When hexagonal Ag₂O is calculated with r²SCAN, the cell volume per atom is 14.2 A^3/atom. In the lab, Ag2O (Pn-3m) shows a volume of 17.50 Å³/atom (diffraction).